rev-vdW-DF2 gives a sheet of BiTeCl (space group P63mc) (2 layers) a calculated E_gap of 1.0 eV. In the lab, BiTeCl (P63mc) shows a band gap of 0.77 eV (an absorption edge that doping may raise slightly, at 5 K, by infrared transmission, on thin flakes).
DFT (LDA) predicts that the (101) KRh2P2 surface (space group I4/mmm, tetragonal) (11.1 Å thick) has a calculated E_gap of 0.0 eV.
HSEsol gives Zn3Hg4STe6 (space group Cm, monoclinic) a calculated E_gap of 0.6 eV.
r²SCAN+D3(BJ) gives the (001) UTcC2 surface (space group Pnma, orthorhombic) (16.4 Å thick) a calculated E_gap of 0.0 eV.
DFT (r2SCAN) gives Ag2CdSnS2Se2 (space group P1, triclinic) a calculated E_gap of 0.2 eV.
hybrid DFT (HSE06) gives the (001) clinopyroxene CaFeGe2O6 surface (7.8 Å thick) a calculated E_gap of 2.5 eV.
hybrid DFT (HSE06) predicts that SrZrSbAsO8 (space group Cm, monoclinic) (remark: doubtful: two programs disagree under PBEsol) has a calculated E_gap of 4.8 eV.
DFT (r2SCAN) gives the (001) Au8CuIn2 surface (space group Immm, orthorhombic) (5.9 Å thick) a calculated E_gap of 0.0 eV.
HSEsol+SOC predicts that the (100) surface of Zr2NiCu (space group P21/m) (9.9 Å film) has a calculated E_gap of 0.0 eV.
HSEsol gives the (001) ScPtIn2 surface (space group Cmcm, orthorhombic) (7.6 Å thick) a calculated E_gap of 0.0 eV.
B1WC gives Y2In2SeS5 (space group Cm, monoclinic) a calculated E_gap of 1.5 eV.
r²SCAN+rVV10 predicts that the (100) WPtCu surface (space group P4/nmm, tetragonal) (6.9 Å thick) has a calculated E_gap of 0.0 eV.
EV93 gives a nanosheet of BaSbSe2F (space group P21/c, monoclinic) (1-layer-thick film) a calculated E_gap of 1.7 eV.
M06-SX predicts that Na3LaAs2 (space group C2/m, monoclinic) has a calculated E_gap of 1.6 eV.
DFT (r2SCAN) predicts that Mo4Al3SiGe4 (space group Imm2, orthorhombic) has a calculated E_gap of 0.0 eV.
DFT-PBEsol gives the (010) Sc6Cu5Zn surface (space group Cmmm, orthorhombic) (6.8 Å thick) a calculated E_gap of 0.0 eV.